With r²SCAN+rVV10, we obtain for monoclinic Mo4SSe4Te3 (Cm, monoclinic) a lattice constant a of 27.53 Å, a lattice constant b of 3.372 Å and a lattice constant c of 5.833 Å.

Calculations on orthorhombic PbNb4Ta4 (Imm2, orthorhombic) with DFT (PBEsol) yield a formation energy of 0.08 eV per atom.

With PET-OMAD-S+D3(BJ) (machine-learned potential), we obtain for Si_P (site 1 of 4) in monoclinic AlGa5P4As2 (Pm, monoclinic) (1 in every 8 substituted) a substitution energy of 1.51 eV.

With HSE06 hybrid DFT, we obtain for a neutral H interstitial in Ge4Si11C (Cm) (32-atom cell) a density of states within about 0.4 eV of the Fermi level of 0.066 states/eV per atom.

Calculations on monoclinic NbTiSi4 (C2/m, monoclinic) with HSE12s yield a density of states within about 0.4 eV of the Fermi level of 0.331 states/eV per atom.

With PBEsol+D3, we obtain for the (010) face of orthorhombic ZnMgSe2 (Pmc21, orthorhombic) (21.3 Å thick layer) (remark: doubtful: it includes the strain energy of another functional's geometry) a surface energy of 0.60 J/m².

Calculations on H_i^× in tetragonal Al6PtSr (P4/mmm, tetragonal) (32-atom simulation cell) with r²SCAN+SOC yield a density of states within about 0.4 eV of the Fermi level of 0.260 states/eV per atom.

With r2SCAN meta-GGA, we obtain for tetragonal HgCd2ZnTe4 (P-42m, tetragonal) a density of 6.197 g/cm³, a mean distance to the nearest neighbour of 2.732 Å, a lattice constant a of 6.448 Å, a lattice constant c of 6.453 Å, a mean distance from Hg to its 4 nearest neighbours of 2.843 Å and a mean distance from Cd to its 4 nearest neighbours of 2.832 Å.

Calculations on orthorhombic CuPdSr2As2 (Amm2, orthorhombic) with r2SCAN meta-GGA yield a volume of 23.1 Å³ per atom.

With r2SCAN meta-GGA, we obtain for the (101) surface of Ti4IrCo (P4/mmm) (11.5 Å film) a surface energy of 2.52 J/m².

With PET-OMat-S (machine-learned potential), we obtain for V5Mo4Rh (P4/mmm) a volume of 14.4 Å³ per atom.

Calculations on orthorhombic In5Sc3 (Cmmm, orthorhombic) with HSE12s yield a density of states within about 0.4 eV of the Fermi level of 0.472 states/eV per atom.

With r²SCAN+SOC, we obtain for the (001) face of CrB-type strontium monogermanide (6.2 Å thick layer) a density of states within about 0.2 eV of the Fermi level of 1.083 states/eV per atom.

With HSE06 hybrid DFT, we obtain for a neutral Ga vacancy (site 2 of 3) in Ga3AlNAs3 (Pm) (32-atom cell, from the pure elements) (remark: doubtful: it includes the strain energy of another functional's geometry) a formation energy of 3.03 eV.

With SevenNet-l3i5 (machine-learned potential), we obtain for tetragonal GeSc2Te4 (I-4m2, tetragonal) a volume of 29.4 Å³ per atom.

With HSE06 hybrid DFT, we obtain for a (101)-oriented film of Au5Co (around 11 Å thick, {331} surface in the parent cubic setting, substitutional Zn on the outermost Au sites) a density of states within about 0.2 eV of the Fermi level of 0.269 states/eV per atom, a spin polarisation near the Fermi level of -16.70 % and a largest spin moment on one atom of 2.387 μB.

Calculations on a freestanding sheet of rhombohedral GaSF (R3m, rhombohedral) (N = 4 layers) with DFT-LDA (remark: doubtful) yield a work function of 3.35 eV.

With BLYP, we obtain for monoclinic Ni6CoHf2 (C2/m, monoclinic) a density of states within about 0.2 eV of the Fermi level of 1.000 states/eV per atom, a spin polarisation near the Fermi level of -13.80 % and a largest spin moment on one atom of 0.372 μB.

Calculations on a neutral Pt vacancy in Pt2Pd5Al (Pbam) (32-atom cell) with r2SCAN meta-GGA yield a density of states within about 0.4 eV of the Fermi level of 0.963 states/eV per atom.

Calculations on V_Te^× (site 3 of 3) in monoclinic SnPb6Se4Te3 (Cm, monoclinic) (42-atom simulation cell) with WC yield a computed gap between filled and empty levels of 0.170 eV.

Calculations on a (110)-oriented film of MnMoV2 (thickness ≈ 8 Å) with HSEsol yield a density of states within about 0.2 eV of the Fermi level of 0.702 states/eV per atom.

With PET-OMat-S (machine-learned potential), we obtain for TiMnRhGe (F-43m) (remark: without LO-TO splitting) a highest zone-center phonon of 251 cm⁻¹.

With optB88-vdW, we obtain for Lu_Sc (5-fold site) in trigonal Sc5Te3 (P-31m, trigonal) (1 in every 30 substituted) a density of states within about 0.4 eV of the Fermi level of 0.907 states/eV per atom.

With MGGAC, we obtain for the (11-20) surface of HfTiV2N4 (R3m) (7.5 Å film) a work function of 3.39 eV.

Calculations on Hg_Ga in tetragonal Ga2Te5 (digallium pentatelluride) (I4/m, tetragonal) (1 in every 16 substituted) with SCAN+rVV10 (remark: doubtful: it includes the strain energy of another functional's geometry) yield a substitution energy of 1.21 eV.

Calculations on V_Ba^× in trigonal BaKSb (P31m, trigonal) (27-atom simulation cell) with DFT (PBEsol) (remark: doubtful: the moment doesn't fit the electron count, so bands are partly filled on this k-mesh) yield a net spin moment of the cell of 1.012 μB and a largest spin moment on one atom of 0.238 μB.

With DFT-LDA, we obtain for V_Ti^× (8-fold site) in hexagonal Ti5P3 (P63/mcm, hexagonal) (32-atom cell, P-rich growth conditions) (remark: doubtful: it includes the strain energy of another functional's geometry) a formation energy of 0.14 eV.

With r2SCAN meta-GGA, we obtain for the (110) face of orthorhombic Hf3SiN (Cmcm, orthorhombic) (6.4 Å thick layer) a mean distance to the nearest neighbour of 2.241 Å, a distance between the film's outermost nuclei of 5.326 Å and a shortest distance between two atoms of 2.062 Å.

Calculations on Mn_Fe in cubic FeMoV2 (Fm-3m, cubic) (1 in every 8 substituted) with r²SCAN+rVV10 yield a substitution energy of -0.30 eV.

With r²SCAN+SOC, we obtain for the (110) face of tetragonal Al2SiTe (I-42d, tetragonal) (10.5 Å thick layer) an ionization energy of 5.11 eV.

Calculations on perovskite barium stannate with HSE06 hybrid DFT yield a computed band gap of 2.48 eV. When BaSnO3 (Pm-3m) is measured, the band gap is 2.97 eV (cubic perovskite, single crystal, 300 K, STEM-EELS).

Calculations on the (100) face of tetragonal Cu2LuSi2 (I4/mmm, tetragonal) (3.9 Å thick layer) with DFT (PBEsol) yield a work function of 4.24 eV.